First-principles data

Compound & Symmetry & Case & Theory & Remark & Result & measured \\
\hline
GeInN2Nb4 & P-6m2 & - & LDA & - & DOS within ~0.2 eV of EF 0.476 states/eV per atom & - \\
ordered Ga0.875Al0.125As0.875P0.125 & R3m & - & PBEsol & - & lowest q = 0 optical phonon frequency ν_opt (minus sign if imaginary) 31.31 cm⁻¹ & - \\
GaMnV & I4mm & -0.75% uniaxial strain along [001] & HSE06 & - & theoretical band gap 0.00 eV & - \\
HfTiN & P4/nmm & - & r2SCAN & - & DOS within ~0.2 eV of EF 0.490 states/eV per atom; directionally averaged bare plasma frequency 4.566 eV; ab-plane unscreened plasma frequency 5.421 eV; c-axis Drude plasma frequency 1.941 eV; directionally averaged resistivity–mean free path product 12.84 10⁻¹⁶ Ω m²; basal-plane resistivity scaling figure of merit (ρ0λ) 9.296 10⁻¹⁶ Ω m² & - \\
AlS & P63/mmc & - & HSE06+D3 & - & lowest q = 0 optical phonon frequency ν_opt (minus sign if imaginary) 18.07 cm⁻¹ & - \\
C2TaW2 & Immm & - & PBEsol & without LO-TO splitting & ω_max(Γ) 717 cm⁻¹ & - \\
SSbTe & C2/m & - & PBEsol & doubtful & static k value 56.1 & - \\
NVW & C2/m & - & BLYP & doubtful: it includes the strain energy of another functional's geometry & formation energy per atom -0.38 eV per atom & - \\
MgTi & P-6m2 & - & PBEsol & - & volume per atom 19.1 Å³/atom & - \\
CuMoZn2 & P4/mmm & - & r2SCAN & doubtful: the k-mesh, or the interpolation on it, may be too coarse & ρab (phonon-limited, 300 K) 7.902 uOhm cm; c-axis ρe-ph at 300 K 10.87 uOhm cm; λep 0.331; average distance an electron travels between collisions at 300 K 13.32 nm & - \\
B2Rh3Sc & P6/mmm & - & LDA & - & DOS within ~0.2 eV of EF 0.454 states/eV per atom & - \\
ordered GeSSe0.5Te0.5 & P3m1 & on the lattice of Sn2S2SeTe & rVV10 & - & DOS within ~0.2 eV of EF 0.722 states/eV per atom & - \\
Al2CuPd4Zn & Cmmm & - & LDA & doubtful: it includes the strain energy of another functional's geometry & Pd2CuAl–Pd2ZnAl mixing energy (I4/mmm endmembers as reference) 1.565 meV per atom & - \\
C2ClNO & P-1 & at 3 GPa & rVV10 & - & volume per atom 14.2 Å³/atom & - \\
Al2Ge2O7 & C2/m & - & r2SCAN & - & volume per atom 10.7 Å³/atom & Al2Ge2O7 (C2/c): volume 11.39 Å³/atom (diffraction) \\
ordered In0.4Ga0.6N & I-4m2 & - & AM05 & - & volume per atom 12.9 Å³/atom & - \\